Simulation summary

PBE gives neutral H at an interstitial site in C4TaZr3 (R-3m) (supercell size: 32 atoms) a density of states within about 0.4 eV of the Fermi energy of 0.231 states/eV per atom.
r2SCAN gives AlCuNi2(110) (Pmm2) (4.2 Å slab) an electron work function of 4.8 eV.
PBE predicts that the (010) surface of In3GaSb4 (Cm) (11.5 Å film) has an average nearest-neighbor distance of 2.776 Å, a film thickness (nucleus to nucleus) of 9.985 Å and a closest atom–atom distance of 2.674 Å.
rev-vdW-DF2 predicts that CsCl-type TaW has an average volume per atom of 17 Å3/atom.
PBE predicts that As2Ba2Cd(100) (Cmc21) (6.8 Å slab) has an ionization potential (IP) of 3.4 eV.
HSE06@PBE predicts that GaInN2(100) (Pmn21) (10.0 Å slab) has a calculated band gap of 1.8 eV. Measurements on In0.5Ga0.5N (alloy, wurtzite, P63mc) find a band gap of 1.75 eV (film, 295 K, optical absorption).
PBEsol predicts that CsCl-type FeRh(110) (6.4 Å slab) has a density of states within about 0.2 eV of the Fermi energy of 0.891 states/eV per atom, a spin polarization near E_F of -49.85 % and a largest local spin magnetic moment μ_spin of 3.228 μB.
PBE gives AgAu (P4/mmm) a bulk modulus K of 116 GPa.
PBE+D3(BJ) gives PtS8SnZr2 (C2/m) a mean Pt–neighbor distance (6 nearest neighbors) of 2.430 Å and a mean Sn–neighbor distance (6 nearest neighbors) of 2.574 Å.
WC predicts that GeSiTi2(100) (C2/m) (6.6 Å slab) has a calculated band gap of 0.0 eV.
PBE+D3 gives wurtzite GaN(10-10) (5.6 Å slab) an ionization potential (IP) of 5.6 eV. As measured, GaN (P63mc) has an ionisation energy of 7.5 eV (p-type; sum of electron affinity and band gap).
PBE predicts that AlInN10Sc8 (P-1) has a calculated band gap of 0.5 eV.